When powellite (calcium molybdate) is calculated with DFT (PBE), the volume is 13.5 Å³ per atom. In the lab, it shows a volume of 12.99 Å³/atom (298 K, diffraction).

We ran DFT (PBEsol) on Sc3Y2N5 (space group C2/m) and found that its volume is 12.5 Å³ per atom.

When SnGe (space group P63mc) is calculated with PW91, the volume is 30.4 Å³ per atom.

When CdSnSiGeO7 (space group P1) is calculated with r2SCAN meta-GGA, the volume is 12.5 Å³ per atom.

When Hf4Zr3IrSi8 (space group Pm) is calculated with PET-OMat-S (machine-learned potential), the volume is 16.9 Å³ per atom.

We ran DFT (PBE) on Ni5Co3Nb3 (space group Cm) and found that its volume is 12.5 Å³ per atom.

We ran r2SCAN+D3(BJ) on ZrHf2STe5 (space group Cm) and found that its volume is 29.7 Å³ per atom.

When RePbBaNaO6 (space group F-43m) is calculated with DFT (PBEsol), the volume is 13.8 Å³ per atom.

We ran PBE+D3(BJ) on BiInSb4Te9 (space group Cm) and found that its volume is 31.6 Å³ per atom.

We ran DFT (PBEsol) on Co2YGe2 (space group I4/mmm) and found that its volume is 15.3 Å³ per atom.

We ran MACE-MPA-0 (machine-learned potential) on alpha-chromium and found that its volume is 11.8 Å³ per atom. Experimentally, Cr (Im-3m) has a volume of 11.99 Å³/atom (diffraction).

When demicheleite-(I) (bismuth sulfoiodide) is calculated with r2SCAN meta-GGA, the volume is 32.8 Å³ per atom. Measurements on BiSI (Pnma) find a volume of 29.62 Å³/atom (diffraction).